Computed values

GGA-PBE run on SnPbSTe in R3m finished: volume = 40.3 Å³ per atom
GGA-PBEsol run on Li2Se2V in P-4m2 finished: near-Fermi-level density of states (DOS, window half-width ≈ 0.2 eV) = 0.460 states/eV per atom, DOS spin polarization near E_F = 94.49 %, largest local magnetic moment (spin contribution) = 2.482 μB
GGA-PBE run on CdSe4Zn3 in Pm finished: computed band-gap energy = 1.03 eV; vs experimental value: CdSe4Zn3 (alloy, F-43m): band gap 2.46 eV (film, 15 K, photoluminescence)
GGA-PBE run on Mg2CdPCl3 in P4/mmm finished: elastic stiffness c44 = 28.21 GPa
GGA-PBEsol run on WS2 (tungsten(IV) sulfide), isolated sheet finished: E_vac − E_CBM = 3.80 eV
GGA-PBE run on O6PbSrTi2 in P4/mmm, -1% (001) biaxial strain finished: E_strain = 2.846 meV/atom, direction-averaged in-plane stress σ_ip (positive for tension) = -3.463 GPa
PBE+rVV10L+U run on tetragonal SrTiO3 in I4/mcm (remark: doubtful: it includes the strain energy of another functional's geometry) finished: ΔE relative to P63/mmc = -55.64 meV/atom
GGA-PBEsol run on B2MnP2Rh in Pm finished: net magnetization = 0.32 μB per atom
r2SCAN+rVV10 run on CuI (copper monoiodide) in P4/nmm finished: min. optical phonon freq. at Γ (imag. as negative) = -26.20 1/cm
GGA-PBE run on cristobalite-like boron orthophosphate (remark: doubtful) finished: hole effective mass m_h* harmonically averaged over directions = 3.839 m_e
PBE+D3(BJ) run on W3MoSe4Te4 in Pmm2, +3% biaxial strain in the (010) plane, other dimensions held (remark: doubtful) finished: E_strain = 22.05 meV/atom
GGA-PBEsol run on Cu4GaMg in P-6m2, at 10 gigapascals finished: volume = 12.1 Å³ per atom
PET-MAD-S 1.6 (machine-learned potential) run on AsB3NP in P3m1 finished: volume = 10.5 Å³ per atom
GGA-PBEsol run on Al2GaInN4 in P4/mmm, at 8 gigapascals finished: computed band-gap energy = 1.28 eV
GGA-PBE run on antifluorite sodium monosulfide (remark: without LO-TO splitting) finished: maximum zone-center phonon frequency (no LO-TO splitting) = 198 1/cm
GGA-PBEsol run on AsGaLuP in Pmm2 finished: unit-cell parameter a = 4.048 angstrom, b lattice parameter = 4.125 angstrom, c lattice constant = 6.106 angstrom, calculated density = 5.710 g/cm³, mean nearest-neighbour (NN) spacing = 2.484 angstrom